Simulation summary

Calculations on cerussite (lead carbonate) (Pnma, no. 62) (+2% biaxial strain parallel to (001)) with MACE-MPA-0 (machine-learned potential) yield a mean atomic volume of 14.6 Å^3/atom. Experiment gives unstrained PbCO3 (Pnma) a volume of 13.54 Å³/atom (diffraction).
Calculations on VNbSe4 (Cmmm, no. 65) (-1% biaxial strain parallel to (001)) with PBEsol yield a mean atomic volume of 20.9 Å^3/atom.
With PBE, we obtain for ordered In0.5Ga0.5Te (I4/mcm, no. 140) (+1.2% biaxial strain parallel to (001)) a mean atomic volume of 32.3 Å^3/atom.
Calculations on cadmium sulphide (CdS) (P63mc, no. 186) (-0.5% biaxial strain parallel to (10-10)) with PBE yield a mean atomic volume of 26.0 Å^3/atom. Experimentally, unstrained CdS (F-43m) has a volume of 24.81 Å³/atom (diffraction).
With r2SCAN, we obtain for matlockite (PbFCl) a mean atomic volume of 20.4 Å^3/atom. When PbFCl (P4/nmm) is measured, the volume is 20.32 Å³/atom (diffraction).
With r2SCAN, we obtain for rock-salt zirconium nitride (Fm-3m, no. 225) (-0.75% biaxial strain parallel to (001)) a mean atomic volume of 11.9 Å^3/atom. In experiments on unstrained ZrN (Fm-3m), the volume is 11.99 Å³/atom (diffraction).
Calculations on GeSi2N4 (P21/m, no. 11) (+0.5% biaxial strain parallel to (100)) with GFN1-xTB (tight binding) yield a mean atomic volume of 11.9 Å^3/atom.
With r2SCAN, we obtain for PdCrO2 (C2/m, no. 12) a mean atomic volume of 11.2 Å^3/atom.
Calculations on theta-Ga2Cu with PBEsol yield a mean atomic volume of 16.1 Å^3/atom. Experimentally, it has a volume of 15.59 Å³/atom (diffraction).
Calculations on K5AuCS (R3m, no. 160) with PBE (remark: doubtful) yield a mean atomic volume of 39.1 Å^3/atom.
With PBEsol, we obtain for ordered ZnS0.5Se0.5 (P3m1, no. 156) a mean atomic volume of 20.8 Å^3/atom.
Calculations on 2H-gold (-0.5% biaxial strain parallel to (11-20)) with EAM (force field) yield a mean atomic volume of 16.8 Å^3/atom. Experimentally, unstrained Au (P63/mmc) has a volume of 17.77 Å³/atom (diffraction).
Calculations on PbGe (F-43m, no. 216) with PBEsol yield a mean atomic volume of 31.4 Å^3/atom.
With MACE-MPA-0 (machine-learned potential), we obtain for LaYTi2O6 (I-42m, no. 121) a mean atomic volume of 12.1 Å^3/atom.
Calculations on indium fluoride (InF3) (Pm-3m, no. 221) (-2% biaxial strain parallel to (110)) with LDA yield a mean atomic volume of 17.0 Å^3/atom. When unstrained InF3 (R-3c) is measured, the volume is 15.19 Å³/atom (diffraction).
With vdW-DF-cx, we obtain for ordered W0.25Mo0.75S2 (Cm, no. 8) (+1% strain applied along the [010] axis) a mean atomic volume of 17.6 Å^3/atom.
With WC, we obtain for YCd3 (Fm-3m) a mean atomic volume of 21.8 Å^3/atom. Measurements on YCd3 (Fm-3m) find a volume of 25.45 Å³/atom (diffraction).
With PBEsol, we obtain for Pb2CaTa3O9 (P4/mmm, no. 123) a mean atomic volume of 13.0 Å^3/atom.
With SevenNet-l3i5 (machine-learned potential), we obtain for Mg6As2BiSb (Fmm2) a mean atomic volume of 27.5 Å^3/atom.
Calculations on lanthanum niobate (LaNbO4) (P-4m2, no. 115) with revPBE yield a mean atomic volume of 13.1 Å^3/atom. Experimentally, LaNbO4 (C2/c) has a volume of 13.95 Å³/atom (diffraction).
With PBE+D3(BJ), we obtain for ordered MoS0.25Se1.25Te0.5 (Pm, no. 6) a mean atomic volume of 20.4 Å^3/atom.
With PBE+D3(BJ), we obtain for ordered In0.25Ga0.75Se (P3m1, no. 156) a mean atomic volume of 25.5 Å^3/atom.
With MACE-MPA-0 (machine-learned potential), we obtain for Pd5CdAs (P4/mmm) (-2.25% uniaxial strain along [001]) a mean atomic volume of 16.5 Å^3/atom.
Calculations on barium manganese fluoride (BaMnF4) (Cmc21, no. 36) (ferromagnetic (001) sheets with alternating magnetization) with r2SCAN yield a mean atomic volume of 15.8 Å^3/atom. In the lab, BaMnF4 (Cmc21) shows a volume of 15.93 Å³/atom (255 K, diffraction).
Calculations on ordered GaTe0.5Se0.5 (P-3m1, no. 164) (+1.2% biaxial strain parallel to (0001)) with PBE+D3(BJ) yield a mean atomic volume of 27.7 Å^3/atom.
With PET-OMAD-S (machine-learned potential), we obtain for Hf2TiSiO8 (I-4m2, no. 119) a mean atomic volume of 11.3 Å^3/atom.
Calculations on LiYTa (P63/mmc) with PBE yield a mean atomic volume of 21.1 Å^3/atom.
Calculations on Bi2ScAlO6 (P4/mmm, no. 123) (pressure: 2 GPa) with PBE yield a mean atomic volume of 12.1 Å^3/atom.
Calculations on BaMg2Pb (P4/mmm, no. 123) with r2SCAN yield a mean atomic volume of 32.3 Å^3/atom.
Calculations on Cu2CdSnO4 (C2/m) (-1.2% biaxial strain in the (100) plane) with PBE+D3 yield a mean atomic volume of 14.3 Å^3/atom.
Calculations on Ga3AsSb2 (Imm2, no. 44) (+0.8% biaxial strain parallel to (001)) with MACE-MPA-0 (machine-learned potential) yield a mean atomic volume of 27.9 Å^3/atom.
With PBEsol, we obtain for Bi2TiAlO6 (Fm-3m, no. 225) (pressure: 3 GPa) a mean atomic volume of 11.2 Å^3/atom.